First-principles data

| Compound | Space group | Method | Cell volume per atom [Å^3/atom] | lab value |
|---|---|---|---|---|
| RuPtZnAl | No. 216 | r2SCAN | 13.6 | - |
| hafnium monosilicide | No. 15 | OFR2 | 16.6 | HfSi (Pnma): volume = 16.97 Å³/atom (diffraction) |
| V3Te | Pm-3n | PBEsol | 14.3 | - |
| TaNb₃Se₈ | No. 44 | rev-vdW-DF2 | 22.1 | - |
| Sc₂ZrO | No. 194 | MACE-MPA-0 (machine-learned potential) | 17.5 | - |
| GdPd₂Si | No. 62 | r2SCAN | 17.8 | - |
| ScHfP₂ | No. 141 | r2SCAN | 18.2 | - |
| YPd | No. 11 | PET-MAD-S 1.6 (machine-learned potential) | 22.4 | - |
| In4Al2AsSb5 | C2 | HSE06 | 31.7 | - |
| CrIr₄Ru | No. 38 | PBEsol | 13.5 | - |
| TiVMoPt | No. 216 | PET-MAD-S 1.6 (machine-learned potential) | 14.7 | - |
| HgZnTe₂ | No. 33 | Stillinger-Weber (force field) | 30.9 | - |
| Al₂Te₂ClI | No. 1 | rev-vdW-DF2 | 34.3 | - |
| YCo₂Ga₂ | No. 139 | r2SCAN | 15.9 | - |
| Y₅CuGa₄ | No. 123 | r2SCAN | 22.3 | - |
| Na₃LiH₁₂Si₈O₂₄ | No. 1 | MACE-MPA-0 (machine-learned potential) | 11.1 | - |